Computed values

According to LDA, HfSeTe (space group No. 156) (at 6 gigapascals) has a mean atomic volume of 22.6 Å³/atom.
According to rev-vdW-DF2, germanium carbide (GeC) (space group No. 40) has a mean atomic volume of 16.7 Å³/atom.
At the PET-OMAD-S (machine-learned potential) level, HgPb3Se3Te (space group R3m) shows a mean atomic volume of 30.5 Å³/atom.
According to PBEsol, LiMgIrSn (space group No. 216) has a mean atomic volume of 16.0 Å³/atom.
According to r2SCAN, CaSnS$_2$ (space group No. 123) has a mean atomic volume of 23.9 Å³/atom.
According to PBEsol, ZrRu$_2$Ge (space group No. 225) has a mean atomic volume of 15.0 Å³/atom.
At the OFR2 level, PbCd$_3$Se$_2$Te$_2$ (space group No. 8) shows a mean atomic volume of 31.9 Å³/atom.
At the LDA level, rock salt tin monoselenide (space group No. 225) shows a mean atomic volume of 25.6 Å³/atom. As measured, SnSe (Fm-3m) has a volume of 27.27 Å³/atom (diffraction).
According to HSE06, Ag$_6$CuNiIn$_4$ (space group No. 8) has a mean atomic volume of 18.0 Å³/atom.
At the PBEsol level, CrMnCoSi (space group F-43m) (remark: doubtful) shows a mean atomic volume of 10.9 Å³/atom.
According to PET-OMAD-S (machine-learned potential), W2SeO5 (space group I4/mmm) has a mean atomic volume of 15.7 Å³/atom.
According to SevenNet-0 (machine-learned potential), MoPd4 (space group R-3m) (-1.5% biaxial strain in the (0001) plane) has a mean atomic volume of 15.2 Å³/atom.
According to PBEsol, Li$_2$SnGeBr$_6$ (space group No. 146) has a mean atomic volume of 27.3 Å³/atom.
According to SOGGA, ScInAl$_2$N$_4$ (space group No. 166) (at 2.5 gigapascals) has a mean atomic volume of 9.9 Å³/atom.
According to PET-MAD-S 1.6 (machine-learned potential), MgZnO2 (space group I41/amd) (-0.8% uniaxial strain along [001]) has a mean atomic volume of 9.5 Å³/atom.
According to PBEsol, Rb$_2$CaThO$_4$ (space group No. 10) ((010)-plane biaxial strain: +1.2%) has a mean atomic volume of 18.4 Å³/atom.